First-principles data

Crystal  Space group  Case  Method  Remark  Result  lab value
Sr₂Ag₂PAs  P6̄m2  at 4 GPa  optB86b-vdW  doubtful: the gap is so narrow that the bands may be crossed or inverted  calculated smallest direct gap 0.102 eV  -
CsGaH4  F-43m  -  SCAN0  -  calculated smallest direct gap 6.736 eV  -
CdZnSe2  Pmn21  -  HSE06 hybrid DFT  -  calculated smallest direct gap 1.824 eV  CdZnSe2 (alloy, F-43m): band gap = 2.1 eV (experimental value quoted from Adachi's 2009 compilation)
Ba₃SrTa₂O₉  P3̄m1  -  HSE06 hybrid DFT  -  calculated smallest direct gap 5.028 eV  -
SnSi₂Ge₃  I4̄m2  +2% uniaxial strain along [001]  DFT (PBEsol)  -  calculated smallest direct gap 0.179 eV  -
In₂AlN₃  P3̄m1  +1.6% biaxial strain in the (0001) plane  DFT-LDA  -  calculated smallest direct gap 1.077 eV  -
Na₂SnGeCl₆  R3  -  r2SCAN meta-GGA  -  calculated smallest direct gap 4.162 eV  -
YScIn₂N₄  I4/mmm  at 4 GPa  DFT-LDA  -  calculated smallest direct gap 0.347 eV  -
NaBiS₂  Pm  -  B1WC  doubtful  calculated smallest direct gap 0.829 eV  NaBiS2 (alloy, Fm-3m): band gap = 1.4 eV (nanostructure, optical absorption)
InSiS₃  P3̄1m  -1% biaxial strain in the (0001) plane  HSE06+D3  -  calculated smallest direct gap 3.098 eV; energy relative to the unstrained cell 2.334 meV/atom; mean in-plane stress, positive in tension -1.637 GPa  -
YLuO2H2  P-4m2  -  HSE06 hybrid DFT  -  calculated smallest direct gap 5.260 eV; hole mass (harmonic mean over directions) 1.483 m_e  -
Ca₃NBi  P6₃/mmc  -  r2SCAN50  -  calculated smallest direct gap 2.921 eV  -
BeO  P4₂/mnm  -1.2% biaxial strain in the (100) plane  HSE06 hybrid DFT  -  calculated smallest direct gap 9.244 eV  unstrained BeO (wurtzite, P63mc): band gap = 10.5 eV (approximate value)
RbKSe6At2  R3  -  r2SCAN meta-GGA  -  calculated smallest direct gap 1.540 eV  -
Mg2CdZn2S5  I-4m2  -  optB86b-vdW  -  calculated smallest direct gap 2.201 eV  -
Rb₅AuO₂Te  P4/mmm  -  HSE06 hybrid DFT  -  calculated smallest direct gap 2.441 eV  -
YScAlN₃  P3m1  -2% uniaxial strain along [0001]  HSE06 hybrid DFT  -  calculated smallest direct gap 2.515 eV  -
WZ AlAs  -  +2.4% uniaxial strain along [0001], other dimensions held  GW (G0W0 from HSE06)  -  calculated smallest direct gap 3.009 eV  unstrained AlAs (zincblende, F-43m): smallest direct gap = 2.95 eV (300 K)
Cd₃ZnTe₄  P3m1  -  evGW0@r2SCAN  -  calculated smallest direct gap 1.799 eV  -
PdO₂  P6₃mc  -  r2SCAN+rVV10  -  calculated smallest direct gap 1.678 eV  -
half-Heusler NbIrGe  F-43m  +1.5% uniaxial strain along [111]  HSE06 hybrid DFT  -  calculated smallest direct gap 1.925 eV  -
Sr₃PBr₃  Pm3̄m  -  DFT (PBEsol)  -  calculated smallest direct gap 1.359 eV  -
SrGa2H6  R3m  -  RS-DDH+SOC  -  calculated smallest direct gap 4.039 eV  -
Ga₅Al₃As₈  R3m  -  r2SCAN meta-GGA  -  calculated smallest direct gap 1.278 eV  -
Ca2MgS3  P-3m1  -  HSE06 hybrid DFT  -  calculated smallest direct gap 4.455 eV  -
BaS₃  P4̄2₁m  +1.5% biaxial strain in the (001) plane, other dimensions held  revPBE0  -  calculated smallest direct gap 3.293 eV  BaS3 (P-421m): optical gap = 2.6 eV (give or take 0.1, at room temperature, from a Tauc plot of transmittance, on a polycrystalline film)
Mg₅STe₄  I4̄  -  DD-PBE0  -  calculated smallest direct gap 3.590 eV  -
gamma-nitrogen (N)  -  at 1 GPa  DD-RSH-CAM  -  calculated smallest direct gap 14.10 eV  N2 (Pa-3): optical gap = 8.5 eV (film, 6 K, VUV absorption)
BaBi₂Al₂O₇  R32  +1.5% biaxial strain in the (0001) plane, other dimensions held  DD-PBE0  -  calculated smallest direct gap 5.952 eV  -
t-Se  -  -  r2SCAN+D3(BJ)  doubtful: two programs disagree under rev-vdW-DF2  calculated smallest direct gap 1.261 eV  smallest direct gap = 1.95 eV (at an unstated temperature)
SbB₃O₆  C2  -  PBE0  -  calculated smallest direct gap 6.535 eV  -
Mg₃Zn₃S₂Te₄  P3m1  -  HSE06 hybrid DFT  -  calculated smallest direct gap 1.481 eV; hole mass (harmonic mean over directions) 0.365 m_e  -